First-principles data

* N3 Ru1 Ta2 (P6̄2m): MACE-MPA-0 (machine-learned potential) (remark: without LO-TO splitting) top zone-centre optical mode 503 cm⁻¹
* Al1 S1 Se1 Tl1 (R3m), +2.25% biaxial strain in the (0001) plane, other dimensions held: optB88-vdW (remark: without LO-TO splitting) top zone-centre optical mode 336 cm⁻¹
* ordered Zr₀.₅Ti₀.₅N (P4/mmm), +3% uniaxial strain along [001], other dimensions held: PET-MAD-S 1.6 (machine-learned potential) (remark: without LO-TO splitting) top zone-centre optical mode 534 cm⁻¹
* Al3 Ga1 In2 Sb6 (P3m1): GGA-PBE (remark: without LO-TO splitting) top zone-centre optical mode 307 cm⁻¹
* CuTe (copper monotelluride), 2D sheet, +1.5% biaxial strain in its plane: PET-OMAD-S (machine-learned potential) (remark: without LO-TO splitting) top zone-centre optical mode 197 cm⁻¹
* TiRuIrAl (P4mm), +1.2% biaxial strain in the (110) plane: MACE-MPA-0 (machine-learned potential) (remark: without LO-TO splitting) top zone-centre optical mode 351 cm⁻¹
* C1 N3 Ti2 V2 (Pmm2): PET-MAD-S 1.6 (machine-learned potential) (remark: without LO-TO splitting) top zone-centre optical mode 646 cm⁻¹
* wurtzite gallium nitride: GGA-PBE (remark: without LO-TO splitting) top zone-centre optical mode 654 cm⁻¹; vs measured: highest zone-centre phonon 692 cm⁻¹ (300 K, inelastic x-ray scattering)
* BaSrTi2O6 (P4/mmm), +1.5% uniaxial strain along [001], other dimensions held: GGA-PBE (remark: without LO-TO splitting) top zone-centre optical mode 644 cm⁻¹
* InGaAl2Sb4 (Pmm2), at 2 GPa: PET-OMAD-S (machine-learned potential) (remark: without LO-TO splitting) top zone-centre optical mode 325 cm⁻¹
* wurtzite aluminum nitride: GGA-PBE (remark: without LO-TO splitting) top zone-centre optical mode 707 cm⁻¹; vs measured: AlN (F-43m): highest zone-centre phonon 646 cm⁻¹ (film, infrared spectroscopic ellipsometry)
* Ge1 Hf1 O3 (Pm3̄m): GGA-PBE (remark: without LO-TO splitting) top zone-centre optical mode 603 cm⁻¹
* tetrataenite (NiFe), +5.4% shear strain between [110] and [001]: CHGNet 0.3.0 (machine-learned potential) (remark: without LO-TO splitting) top zone-centre optical mode 186 cm⁻¹
* ZnO (zinc oxide) (F4̄3m): rigid-ion Morse (force field) (remark: without LO-TO splitting) top zone-centre optical mode 472 cm⁻¹; vs measured: ZnO (P63mc): highest zone-centre phonon 551.7 cm⁻¹ (single crystal, 10 K, inelastic neutron scattering)
* wurtzite copper(I) chloride (P6₃mc), +1% biaxial strain in the (0001) plane: GGA-PBE (remark: without LO-TO splitting) top zone-centre optical mode 241 cm⁻¹; vs measured: unstrained CuCl (F-43m): highest zone-centre phonon 166 cm⁻¹ (4.2 K, inelastic neutron scattering)
* MgSnN₂ (magnesium tin nitride) (R3m): GGA-PBEsol (remark: without LO-TO splitting) top zone-centre optical mode 663 cm⁻¹